At the HSE06 level, Mg3LuTe4 in Cmmm shows a theoretical band gap of 0.00 eV.
At the PET-OMat-S (machine-learned potential) level, orthorhombic Cu3NiCo in Imm2, No. 44 shows a volume of 11.4 Å³ per atom.
At the r2SCAN level, orthorhombic Ta5PbGe6 in Cmmm, No. 65 shows a volume of 19.0 Å³ per atom.
At the PBEsol level, Nb6Fe7 in R-3m (on the lattice of Nb6V7) shows a density of states within about 0.4 eV of the Fermi energy of 1.227 states/eV per atom, a spin polarisation near the Fermi level of -3.11 % and a largest local magnetic moment (spin contribution) of 1.928 μB.
At the PET-OMat-S (machine-learned potential) level, orthorhombic FePdSrAs2 in F222, No. 22 (uniaxially strained by +0.8% along [001]) shows a volume of 20.1 Å³ per atom.
At the PET-OMat-S (machine-learned potential) level, rhombohedral ordered Hg0.75Zn0.25Se0.5Te0.5 in R3m, No. 160 shows a C44 of 12.58 GPa, a Poisson's ratio (Hill) of 0.339, a longitudinal sound speed in the polycrystalline material of 2.840 km s⁻¹, a polycrystalline shear wave velocity of 1.403 km s⁻¹ and a Debye temperature (elastic) of 147.7 K.
According to MACE-MPA-0 (machine-learned potential), tetragonal ordered In0.8Al0.2P0.8As0.2 in I-4m2, No. 119 has a heat of formation of -0.30 eV/atom.
According to vdW-DF2, hexagonal Cu3YB2 in P6/mmm, No. 191 has a heat of formation of 0.14 eV/atom.
According to HSE06, tetragonal ordered ZnTe0.5Se0.5 in P-4m2, No. 115 has an electron effective mass of 0.12 m₀.
According to PBEsol, tetragonal Pd12NbZrSb2 in I4/mmm, No. 139 has a bulk elastic modulus of 189 GPa.
According to PBEsol, tetragonal Ni4IrCo3 in P4/mmm, No. 123 has a net spin moment of 0.92 μ_B/atom.
According to r2SCAN, reidite (ZrSiO4) in I41/a, No. 88 (at 8 GPa) has a volume of 9.6 Å³ per atom. Experimentally, ZrSiO4 (I41/a) at ambient pressure has a volume of 9.81 Å³/atom (diffraction).
At the LDA level, trigonal Zn2Cr4CAs in P-3m1, No. 164 (remark: doubtful: it includes the strain energy of another functional's geometry) shows a heat of formation of 0.13 eV/atom.
According to HSE06, monoclinic CuScS2O8 in C2/m, No. 12 has a theoretical direct band gap of 4.240 eV and a median ħω of optical transitions of 13.07 eV.
According to WC, PdCo3GeSi3 in R3 (at 5 GPa) has a density of states within about 0.2 eV of the Fermi energy of 0.431 states/eV per atom.
At the optB86b-vdW level, CdI2-type NiO2 (uniaxially strained by -3% along [0001]) (remark: doubtful: it relaxed to a cell whose proportions differ from the given one's by over 8%) shows a hole eff. mass (directional harmonic avg.) of 3.257 m₀, an energy relative to the unstrained structure of 1.716 meV/atom and a σ_uniaxial (tensile > 0) of -1.432 GPa.